ordered ZnS₀.₆Se₀.₂Te₀.₂ (#44) ((001)-plane biaxial strain: -0.5%) was studied in HSE06 hybrid DFT, where its calculated smallest direct gap equals 2.186 eV. Measurements on Mg0.25Zn0.75O (alloy, P63mc) find a band gap of 3.83 eV (film, optical absorption). Within HSE06@PBE, ordered Mg₀.₂₅Zn₀.₇₅O (#156) ([0001] axis strained uniaxially by -1%) is found to have a calculated smallest direct gap of 2.904 eV. Within DFT-LDA, HfSiC₂ (#156) ((112̄0)-plane biaxial strain: -1.5%) is found to have a calculated smallest direct gap of 0.895 eV. Experiment gives AgCl (Fm-3m) a smallest direct gap of 5.1 eV (roughly, at an unstated temperature, from the absorption edge). rock salt AgCl was studied in GGA-PBEsol, where its calculated smallest direct gap equals 3.069 eV.